Computed values

Formula & Space group & System & Method & Remark & Result & experimental value \\
\hline
monoclinic Pt$_3$SnSeS$_7$ & No. 8 & - & PET-OMat-S+D3(BJ) (machine-learned potential) & doubtful: it relaxed to a cell whose proportions differ from the given one's by over 8% & bulk modulus B$_0$ 57 GPa & - \\
CaCoGa4 & Pmma & (001) surface, 6.8 Å film & HSE06 & - & D(E) averaged from about 0.2 eV below to about 0.2 eV above E$_F$ 0.662 states/eV per atom & - \\
trigonal Au$_3$In$_4$Bi$_3$ & No. 156 & Zn at the Au position (ZnAu) (next to 3 Au and 4 In), sublattice concentration 1/9 & r2SCAN & - & lattice parameter along the a axis 4.505 Å; lattice constant c 15.29 Å; average bond length at the dopant site (7 nearest neighbors) 2.771 Å; ΔV$_{atom}$/V$_{atom}$ -0.643 % & - \\
monoclinic RbCaBrI$_2$ & No. 11 & - & HSE06 & - & volume 44 Å³ per atom & - \\
monoclinic Ca$_5$MgS$_6$ & No. 12 & neutral O interstitial defect (O$_{i}$), supercell of 36 atoms & DD-r2SCANH & - & calculated width of the largest electronic gap close to E$_F$ 4.349 eV; calculated HOMO-LUMO gap 4.349 eV & - \\
In2Ga6P7As & R3m & Hg substituting for Ga (site 6 of 6), 1 in 18 & HSE06 & - & energy of substitution 2.2 eV & - \\
RuIr & P-6m2 & (11-20) surface, 4.1 Å film & r2SCAN & - & WF 4.7 eV & - \\
monoclinic W$_3$MoS$_7$Se & No. 6 & neutral W on the S site (WS) (site 5 of 7), 24-atom supercell, referenced to the pure elements & HSE06 & doubtful: it includes the strain energy of another functional's geometry & E$_f$ 6.5 eV & - \\
cubic Zr$_3$GeO$_8$ & No. 215 & - & PBEsol & - & calculated E$_g$ 4.0 eV & - \\
cubic Cs2NaAlF6 & Fm-3m & (110) surface, 12.1 Å film & PBEsol & - & calculated smallest valence-to-conduction band gap at the same k-point 5.470 eV & - \\
NaZnAsO4 & I-4 & (100) surface, 10.2 Å film & LDA & doubtful: it includes the strain energy of another functional's geometry & E$_{surf}$ 0.8 J/m^2 & - \\
rhombohedral Tl$_2$HgGeBr$_6$ & No. 146 & In at the Tl position (InTl) (site 1 of 2), sublattice concentration 1/6 & DD-RSH-CAM & - & calculated width of the largest electronic gap close to E$_F$ 1.560 eV; calculated HOMO-LUMO gap 1.560 eV & - \\
Ag2Sn & - & (100) film, about 7 Å thick, with Zr for the outermost Sn & HSE06 & doubtful & D(E) averaged from about 0.2 eV below to about 0.2 eV above E$_F$ 0.470 states/eV per atom & - \\
orthorhombic Fe$_5$CoPt$_4$ & No. 47 & Pd at the Co position (PdCo), sublattice concentration 1/4 & r2SCAN & - & energy of substitution -0.3 eV & - \\
orthorhombic Cd$_2$ZnS$_3$ & No. 31 & - & r2SCAN & - & lattice parameter along the a axis 4.018 Å; b 12.23 Å; lattice constant c 5.682 Å & - \\
NaAgF2 & R-3m & Mg substituting for Na, 1 in 7 & r2SCAN & - & lattice parameter along the a axis 3.205 Å; lattice constant c 19.83 Å; average bond length at the dopant site (6 nearest neighbors) 1.985 Å; ΔV$_{atom}$/V$_{atom}$ -1.686 % & - \\
monoclinic Ba$_2$Zn$_2$PAsO & No. 8 & (010) surface plane, film 4.0 angstroms in thickness & SevenNet-l3i5 (machine-learned potential) & - & E$_{surf}$ 0.5 J/m^2 & - \\
SrCaSO & I41md & - & vdW-DF-C09 & - & average electron effective mass 0.46 m0 & - \\
tetragonal Sr$_2$PtNi$_3$Sb$_4$ & No. 115 & neutral Sb vacancy defect (VSb) (site 1 of 3), 30-atom supercell, referenced to the pure elements & MACE-MPA-0 (machine-learned potential) & - & E$_f$ 1.5 eV & - \\
Cu2HgSnTe4 & #121 & Ru replacing Sn, 1 in 4 & r2SCAN & - & net μ$_{spin}$ per cell 0.000 μB; maximum site-projected spin moment 0.000 μB & - \\
orthorhombic BaRh$_2$In$_5$ & No. 71 & - & r2SCAN & - & D(E) averaged from about 0.2 eV below to about 0.2 eV above E$_F$ 0.487 states/eV per atom & - \\
CdI2-type SnSe$_2$ & - & - & HSE06+D3 & - & calculated width of the largest electronic gap close to E$_F$ 1.449 eV; calculated HOMO-LUMO gap 1.449 eV & band gap = 1.03 eV \\
Co4PdNi & Amm2 & (010) surface, 7.6 Å film & PBEsol & - & E$_{surf}$ 2.6 J/m^2 & - \\
orthorhombic PtAuAg$_2$ & No. 25 & - & PBEsol & - & volume 16 Å³ per atom & - \\
FrCrSe$_2$ & - & (11$\bar{2}$0)-oriented film, slab thickness of about 8 Å, indexed in the ordered cell, Fr atoms nearest the surface replaced with Cs & r2SCAN & - & net magnetic moment μ 0.8 μB per atom & - \\
tetragonal WIr$_5$Al$_4$ & No. 123 & - & rev-vdW-DF2 & - & D(E) averaged from about 0.2 eV below to about 0.2 eV above E$_F$ 0.244 states/eV per atom & - \\
monoclinic Sc$_2$Ag$_2$HfZrS$_8$ & No. 12 & - & PBEsol & - & average electron effective mass 0.22 m0 & - \\
3R-CuInO$_2$ & - & Ag at the In position (AgIn), sublattice concentration 1/7 & PBEsol & - & net μ$_{spin}$ per cell 2 μB; maximum site-projected spin moment 0.463 μB & - \\
WO2Cl2 & Cc & - & GW (G₀W₀@r2SCAN) & - & calculated E$_g$ 4.1 eV & band gap = 2.8 eV (UV-vis diffuse reflectance) \\
cubic CaPb$_3$ & No. 221 & neutral Ca on the Pb site (CaPb), 32-atom simulation cell, Ca-rich chemical potentials & LAK & - & E$_f$ -0.9 eV & - \\
tetragonal InGaWO$_6$ & No. 113 & - & r2SCAN+rVV10 & - & calculated width of the largest electronic gap close to E$_F$ 1.935 eV; calculated HOMO-LUMO gap 1.935 eV & - \\
TaPt2 & I4/mmm & (110) surface, 9.5 Å film & MACE-MPA-0 (machine-learned potential) & - & E$_{surf}$ 1.8 J/m^2 & - \\